We ran r²SCANh on uvarovite (Cr2Ca3Si3O12) (remark: in its own antiferromagnetic order) and found that its total magnetic moment per atom is 0.00 μ_B/atom.
We ran hybrid DFT (HSE06) on L12 Rh3Nb and found that its V/N is 14.2 Å3/atom. When it is measured, the volume is 14.34 Å³/atom (diffraction).